DFT results

r2SCAN meta-GGA predicts that beta-ZrSi in Cmcm has a total magnetic moment per atom of 0.00 μB/atom.
DFT (PBE) gives H2N–Si(NH)–Si–SH dimers at +1% strain a destabilization energy from strain and crowding of 0.82 eV per dimer and an electron removal energy of 3.78 eV.
r2SCAN meta-GGA gives BiBO3 in Pnma a formation energy from the elements of -1.95 eV/atom.
RPBE predicts that the (110) facet of Heusler SnTiCo2 has a C adsorption energy (RPBE) of 1.21 eV, an E_ads of CH3 (RPBE) of 0.49 eV and a RPBE ΔΔE_ads (C − CH3) of 0.73 eV.
r2SCAN+rVV10 gives SnSrLi2S4 in I-42m a volume per atom of 22.0 Å³ per atom. In the lab, SnSrLi2S4 (I-42m) shows a volume of 21.94 Å³/atom (296 K, diffraction).
r2SCAN+rVV10 gives PrBiOSe2 in P4/nmm a volume per atom of 24.6 Å³ per atom.
r2SCAN+rVV10 predicts that the (001) facet of Bi2Rh2Nb3 in I4/mmm has a surface energy σ of 0.21 J/m².
r2SCAN+rVV10 gives CdI2 in P42/nmc a volume per atom of 40.6 Å³ per atom. In the lab, CdI2 (P3m1) shows a volume of 35.47 Å³/atom (diffraction).
r2SCAN meta-GGA gives NiLu2BaO5 in P4/mbm a calculated Eg of 1.97 eV.
r2SCAN meta-GGA predicts that Cu2Ni2Co in R-3m has a ΔE vs. competing phases of 30 meV per atom and a N(EF) of 0.76 per eV per atom.
r2SCAN+rVV10 predicts that UBaO4 in P-1 has a total magnetic moment per atom of 0.00 μB/atom.
r2SCAN+rVV10 gives Be3Te2I2 in P-4m2 a volume per atom of 25.9 Å³ per atom.
r2SCAN meta-GGA predicts that Hf4Ca5Sr3O16 in C2 has a calculated direct gap Eg^dir of 4.55 eV.
VASP (PBEsol with hybrid band edges) predicts that CuBr-based alloy (CuI fraction: 50%, dopant: Li, doping level: 10^16.35/cm³, growth temp.: 225 °C, anion share: 0.74) has a log₁₀ of the free-hole density nh in cm⁻³ of 17.86, an acceptor transition level relative to the VBM of 0.194 eV and a log₁₀(compensating charge density/cm⁻³) of 17.89.
DFT (PBE) gives Ta2KSe4 in P-6m2 a volume per atom of 25.9 Å³ per atom.
r2SCAN meta-GGA gives WB2P4 in P63mc a formation energy from the elements of -0.43 eV/atom.
r2SCAN+rVV10 gives Pa2N2Te in P-3m1 a total magnetic moment per atom of 0.00 μB/atom.
r2SCAN meta-GGA gives the (110) facet of zinc blende HgSe a surface energy σ of 0.19 J/m².
r2SCAN meta-GGA predicts that AgSc4InS8 in F-43m has a volume per atom of 22.1 Å³ per atom.
a hybrid's calculation of manganese's light (HSE06 ΔSCF on r2SCAN+U's structure, scaled to measurement) gives W3Mg2Cs2O12 in P213 an emission energy Eem of Mn²⁺ of 1.73 eV.
Our DFT code (PBEsol) gives Si: silicon with 2 C added and 4 Si removed, in charge state −2, structure 126a18 a relative energy (starting structure = 0) of -0.51 eV.
r2SCAN meta-GGA predicts that IrLaSi3 in I4mm (face: (1 1 0), rich: Si) has a (110) surface energy for the lowest-energy termination under the most Si-rich conditions of 1.11 J/m² and a work function Φ of the lowest-energy (110) surface termination under the most Si-rich conditions of 4.56 eV.
HSE06 hybrid DFT predicts that SnLi2F6 in P-31m has a calculated direct gap Eg^dir of 7.87 eV.
r2SCAN meta-GGA gives AlSmO3 in Imma (remark: 4f moments left out) a total magnetic moment per atom of 0.00 μB/atom.